Calculated properties

| Formula | Symmetry | Case | Theory | Remark | Result | experiment |
|---|---|---|---|---|---|---|
| Al3AsInSb3 | R3m, #160 | - | HSE06 hybrid DFT | - | theoretical E_gap 1.15 eV | - |
| AgCuInPd | P3m1, #156 | (11-20) surface plane, 9.1 Å film | PW91 | - | work function Φ 3.97 eV | - |
| B1 CTa | - | neutral Ta vacancy defect (VTa), 32-atom cell, Ta-rich | PET-MAD-S 1.6 (machine-learned potential) | - | formation energy 3.77 eV | - |
| 1T-SnSe2 | P-3m1 | sheet, 1 layer | PET-MAD-S 1.6+D3(BJ) (machine-learned potential) | - | cleaving energy 0.30 J/m^2 | - |
| Ba3P4 | Cc, #9 | La at the Ba position (LaBa) (site 2 of 2), 1 in 12 | r2SCAN meta-GGA | - | substitution energy E_sub 0.02 eV | - |
| rock-salt AsZr | - | neutral Zr vacancy defect (VZr), 32-atom cell | DFT-LDA | - | density of states N(E) averaged over approximately E_F ± 0.4 eV 0.436 states/eV per atom | - |
| Sb2Te3 | R-3m | neutral H interstitial, 35-atom cell | r2SCAN+D3(BJ) | - | theoretical energy gap between occupied and unoccupied states 0.000 eV | - |
| Cd6S3Se2Te | Cm, #8 | neutral native Te interstitial (Te_i), 36-atom cell | HSE06@PBE | - | theoretical largest energy gap near the Fermi level 1.314 eV; theoretical energy gap between occupied and unoccupied states 1.314 eV | - |
| MoSi4W | Cmmm, #65 | (010) surface plane, 11.7 Å film | DFT (PBEsol) | - | density of states N(E) averaged over approximately E_F ± 0.2 eV 0.398 states/eV per atom | - |
| GaAl4As5 | Cm | - | HSE06 hybrid DFT | - | theoretical largest energy gap near the Fermi level 2.366 eV; theoretical energy gap between occupied and unoccupied states 2.366 eV | - |
| AlNi | - | (001) surface slab, about 10 Å thick (on the ordered crystal's own axes), with Ge for the outermost Al | DFT-LDA | - | density of states N(E) averaged over approximately E_F ± 0.2 eV 0.770 states/eV per atom | - |
| LuO3Y | C2/m, #12 | - | r2SCAN meta-GGA | - | calculated density 7.901 g/cm3; nearest-neighbor distance averaged over all atoms 2.225 Å; lattice constant a 13.17 Å; unit-cell parameter b 3.615 Å; unit-cell edge length c 6.251 Å; conventional unit cell angle β 118.2 ° | - |
| Hf2NiRu | P4/mmm, #123 | (110) surface plane, 9.1 Å film | DFT (PBE) | - | surface formation energy 1.78 J/m^2 | - |
| B8Nb3Zr | P6/mmm, #191 | neutral B vacancy defect (VB) (site 1 of 2), 24-atom cell | revPBE+SOC | - | density of states N(E) averaged over approximately E_F ± 0.4 eV 0.244 states/eV per atom | - |
| BiLi3 | - | (0001) surface slab, about 8 Å thick, with Na for the outermost Li | DFT (PBE) | - | ionization potential (IP) 1.94 eV | - |
| hcp Ni | P63/mmc, #194 | (0001) surface plane, 14.1 Å film | DFT (PBEsol) | - | density of states N(E) averaged over approximately E_F ± 0.2 eV 1.995 states/eV per atom; spin polarisation near the Fermi level -82.90 %; maximum local spin moment 0.663 μ_B | - |
| ZrW3Te8 | Pm | - | rVV10 | - | formation energy -0.13 eV atom⁻¹ | - |
| Al2GaInN4 | P-42m, #111 | Pb at the In position (PbIn), 1 in 4 | r2SCAN meta-GGA | doubtful: it includes the strain energy of another functional's geometry | substitution energy E_sub 3.25 eV | - |
| CSi | I-4m2, #119 | neutral C vacancy defect (VC), under +1% of biaxial strain in the (001) plane, 32-atom cell, Si-rich | DFT (PBE) | - | formation energy 4.12 eV | - |
| WC-type NNb | - | neutral Nb vacancy defect (VNb), 36-atom cell, N-rich | DFT (PBEsol) | - | formation energy 1.04 eV | - |
| diamond cubic Si | Fd-3m | (111) surface, 9.5 Å film, hydrogen-capped | DFT (PBE) | - | theoretical E_gap 1.15 eV | bulk Si (adamantine, Fd-3m): band gap = 1.12 eV (300 K) |
| NiAs-type SnCu | P63/mmc | (10-10) surface, 14.1 Å film | WC | - | theoretical E_gap 0.00 eV | - |
| Hg2SSe | P3m1, #156 | (11-20) surface plane, 4.3 Å film | DFT (PBEsol) | - | E_vac − E_CBM 4.08 eV | - |
| C3ScZr2 | I4/mmm, #139 | (001) surface plane, 6.9 Å film | DFT-LDA | - | density of states N(E) averaged over approximately E_F ± 0.2 eV 0.471 states/eV per atom | - |
| orthorhombic MgN2Si | - | (010) surface plane, 6.5 Å film | PBE0@PBE | - | theoretical direct gap E_g,dir 5.068 eV | MgN2Si (Pna21): smallest direct gap = 6.35 eV (film, optical transmittance) |
| Na2O | Fm-3m | (111) surface, 12.8 Å film | DFT (PBE) | - | ionization potential (IP) 2.75 eV | - |
| LiAu | R-3m | - | DFT (PBEsol) | - | density of states N(E) averaged over approximately E_F ± 0.4 eV 0.226 states/eV per atom | - |
| Al5AsP2Sb2 | C2, #5 | - | HSE06@PBE | - | theoretical E_gap 1.89 eV | - |
| GeMn3 | Pm-3m, #221 | - | WC | - | net magnetic moment μ 1.27 μ_B/atom | GeMn3 (D0_22, I4/mmm): saturation moment per atom = 0.23 μB (298 K, composition Mn3.4Ge) |
| FeB-type HfSi | Pnma, #62 | (010) surface plane, 5.6 Å film | DFT (PBEsol) | - | work function Φ 3.89 eV | - |
| GeCSi4 | P-1 | (110) surface, 13.8 Å film | HSE06@PBE | doubtful: the step to a band edge, which was taken from another method's bands, may not hold here | E_vac − E_CBM 4.53 eV | - |
| HgMnO3 | Pm-3m, #221 | neutral Hg antisite on the Mn site (HgMn), 40-atom cell | DFT (PBE) | - | net spin magnetisation per cell 19.77 μ_B; maximum local spin moment 2.672 μ_B | - |